{"formula": "LiNbO3-type FeInO3", "sg": "R3c", "xc": "r²SCAN", "mean atomic volume [Å^3/atom]": 11.3, "measured": "FeInO3 (P63/mmc): volume = 11.67 Å³/atom (296 K, diffraction)"}
{"formula": "Zn2FeScO5", "sg": "Pm, #6", "xc": "r2SCAN+U", "mean atomic volume [Å^3/atom]": 11.6}
{"formula": "AlVSiBO6", "sg": "P2_1/c, #14", "xc": "r2SCAN+U", "mean atomic volume [Å^3/atom]": 8.9}
{"formula": "CoGeNS2", "sg": "Pc", "xc": "r2SCAN+rVV10", "mean atomic volume [Å^3/atom]": 16.7}
{"formula": "FeSc2TaS6", "sg": "Imma, #74", "xc": "r2SCAN+rVV10", "mean atomic volume [Å^3/atom]": 20.4}
{"formula": "NaF", "sg": "P63/mmc", "xc": "r²SCAN", "mean atomic volume [Å^3/atom]": 14.6, "measured": "NaF (Fm-3m): volume = 12.44 Å³/atom (303 K, diffraction)"}
{"formula": "Fe3Co4Rh", "sg": "P4/mbm, #127", "xc": "r²SCAN", "mean atomic volume [Å^3/atom]": 11.8}
{"formula": "CuZnNiO3", "sg": "P2_1/c, #14", "xc": "r2SCAN+U", "mean atomic volume [Å^3/atom]": 10.1}
{"formula": "MnScThO5", "sg": "P-1, #2", "xc": "r2SCAN+U", "mean atomic volume [Å^3/atom]": 12.4}
{"formula": "Ga2AlB3", "sg": "P-1, #2", "xc": "r²SCAN", "mean atomic volume [Å^3/atom]": 12.7}
{"formula": "Bi2Ge2S5", "sg": "P2_1/m, #11", "xc": "r2SCAN+rVV10", "mean atomic volume [Å^3/atom]": 22.8}
{"formula": "Y3O4", "sg": "Pnma, #62", "xc": "r²SCAN", "mean atomic volume [Å^3/atom]": 13.4}
{"formula": "CuInGe2P4", "sg": "P-3m1, #164", "xc": "r2SCAN+rVV10", "mean atomic volume [Å^3/atom]": 21.6}
{"formula": "ScFe", "sg": "Fd-3m, #227", "xc": "r²SCAN", "mean atomic volume [Å^3/atom]": 17.4}
{"formula": "germanium dioxide", "sg": "C2/m, #12", "xc": "HSE06", "mean atomic volume [Å^3/atom]": 9.5, "measured": "GeO2 (P42/mnm): volume = 9.20 Å³/atom (diffraction)"}
{"formula": "Al2RhO5", "sg": "P4/mmm, #123", "xc": "r²SCAN", "mean atomic volume [Å^3/atom]": 11.0}